Within r2SCAN meta-GGA, InGaPAs (space group No. 17) is found to have a lattice constant a of 5.766 angstrom, a unit cell dimension b of 5.819 angstrom, a c-axis lattice parameter of 5.761 angstrom, a mass per unit volume of 4.990 g/cm^3 and an average nearest-neighbour interatomic distance of 2.457 angstrom. Al3B3As4Sb2 (space group No. 156) (-1.5% biaxial strain in the (0001) plane) was studied in r2SCAN meta-GGA, where its lattice constant a equals 3.753 angstrom, its c-axis lattice parameter equals 19.19 angstrom, its mass per unit volume equals 4.656 g/cm^3, its average nearest-neighbour interatomic distance equals 2.276 angstrom, its d_min(Sb–first shell) equals 2.274 angstrom and its longest Sb–neighbour distance in the first coordination sphere equals 2.513 angstrom. RhAl3 (space group P4/nmm) was studied in r2SCAN meta-GGA (remark: doubtful), where its lattice constant a equals 2.905 angstrom, its c-axis lattice parameter equals 14.10 angstrom and its average Rh-site bond length (12 nearest neighbors) equals 2.676 angstrom. Within DFT (PBEsol), Ta4Ru3Al (space group No. 123) is found to have a lattice constant a of 2.988 angstrom, a c-axis lattice parameter of 14.20 angstrom, a mass per unit volume of 13.80 g/cm^3 and an average nearest-neighbour interatomic distance of 2.724 angstrom. Within r2SCAN meta-GGA, TiPt2Cu (space group No. 139) is found to have a lattice constant a of 3.922 angstrom, a c-axis lattice parameter of 7.402 angstrom, a mass per unit volume of 14.63 g/cm^3 and an average nearest-neighbour interatomic distance of 2.696 angstrom. HfH2S2 (space group No. 12) was studied in r2SCAN+D3(BJ), where its lattice constant a equals 6.290 angstrom, its unit cell dimension b equals 3.635 angstrom, its mass per unit volume equals 4.235 g/cm^3, its average nearest-neighbour interatomic distance equals 1.822 angstrom and its mean S–neighbor distance (4 nearest neighbors) equals 2.676 angstrom. Within r2SCAN meta-GGA, Ba3In2O6 (space group No. 139) (-2% biaxial strain in the (110) plane) is found to have a lattice constant a of 4.188 angstrom, a c-axis lattice parameter of 21.22 angstrom, a mass per unit volume of 6.586 g/cm^3, an average nearest-neighbour interatomic distance of 2.232 angstrom, a d_min(In–first shell) of 2.065 angstrom and a longest In–neighbour distance in the first coordination sphere of 2.127 angstrom. Experimentally, unstrained Ba3In2O6 (I4/mmm) has a = 4.192, c = 21.689 Å (diffraction). Within r2SCAN meta-GGA, Ruddlesden-Popper barium orthostannate (-1% uniaxial strain along [110]) is found to have a lattice constant a of 4.142 angstrom, a c-axis lattice parameter of 13.35 angstrom, a mass per unit volume of 6.631 g/cm^3, an average nearest-neighbour interatomic distance of 2.236 angstrom, a d_min(Sn–first shell) of 2.071 angstrom and a longest Sn–neighbour distance in the first coordination sphere of 2.071 angstrom. When Ba2SnO4 (I4/mmm) is measured, the density is 6.4 g/cm³ (nanostructure, experimental, nanocrystalline powder, hydrostatic in toluene). When unstrained Ba2SnO4 (K2MgF4 type, I4/mmm) is measured, a = 4.14, c = 13.295 Å. YScN2 (space group No. 59) (+0.75% biaxial strain in the (001) plane) was studied in r2SCAN meta-GGA, where its lattice constant a equals 3.343 angstrom, its unit cell dimension b equals 4.771 angstrom, its c-axis lattice parameter equals 6.640 angstrom, its mass per unit volume equals 5.077 g/cm^3, its average nearest-neighbour interatomic distance equals 2.314 angstrom and its d_min(Sc–first shell) equals 2.274 angstrom. Within r2SCAN meta-GGA, CaSn2Sb (space group No. 123) is found to have a lattice constant a of 4.641 angstrom, a c-axis lattice parameter of 5.026 angstrom, a mass per unit volume of 6.126 g/cm^3, an average nearest-neighbour interatomic distance of 3.281 angstrom, a d_min(Ca–first shell) of 3.281 angstrom and a longest Ca–neighbour distance in the first coordination sphere of 3.420 angstrom. TiAuAl (space group No. 216) was studied in r2SCAN meta-GGA, where its lattice constant a equals 6.068 angstrom, its mass per unit volume equals 8.082 g/cm^3, its average nearest-neighbour interatomic distance equals 2.627 angstrom and its shortest distance between gold and a neighbouring atom equals 2.627 angstrom. Mg2Cd2ZnS5 (space group No. 44) was studied in r2SCAN meta-GGA, where its lattice constant a equals 4.017 angstrom, its unit cell dimension b equals 4.019 angstrom, its c-axis lattice parameter equals 28.55 angstrom, its mass per unit volume equals 3.596 g/cm^3 and its average nearest-neighbour interatomic distance equals 2.440 angstrom. Within r2SCAN meta-GGA, In2AlPSb2 (space group No. 1) is found to have a lattice constant a of 4.391 angstrom, a unit cell dimension b of 6.202 angstrom, a c-axis lattice parameter of 7.556 angstrom, a mass per unit volume of 4.941 g/cm^3, an average nearest-neighbour interatomic distance of 2.543 angstrom and a mean Al–neighbor distance (4 nearest neighbors) of 2.597 angstrom. Within r2SCAN meta-GGA, InGa6As5Sb2 (space group No. 44) (at 1.5 GPa) is found to have a lattice constant a of 4.112 angstrom, a unit cell dimension b of 4.120 angstrom, a c-axis lattice parameter of 40.74 angstrom, a mass per unit volume of 5.540 g/cm^3, an average nearest-neighbour interatomic distance of 2.501 angstrom and a d_min(Ga–first shell) of 2.461 angstrom. Within r2SCAN meta-GGA, TiCo5 (space group Cmmm) (remark: doubtful) is found to have a lattice constant a of 3.486 angstrom, a unit cell dimension b of 10.99 angstrom, a c-axis lattice parameter of 3.572 angstrom, a mass per unit volume of 8.309 g/cm^3, an average nearest-neighbour interatomic distance of 2.442 angstrom and a mean Ti–neighbor distance (12 nearest neighbors) of 2.567 angstrom. Within r2SCAN meta-GGA, Ir2Pd3 (space group No. 12) is found to have a lattice constant a of 4.751 angstrom, a unit cell dimension b of 2.747 angstrom, a c-axis lattice parameter of 11.28 angstrom, a mass per unit volume of 16.03 g/cm^3, an average nearest-neighbour interatomic distance of 2.705 angstrom and a mean Pd–neighbor distance (12 nearest neighbors) of 2.756 angstrom.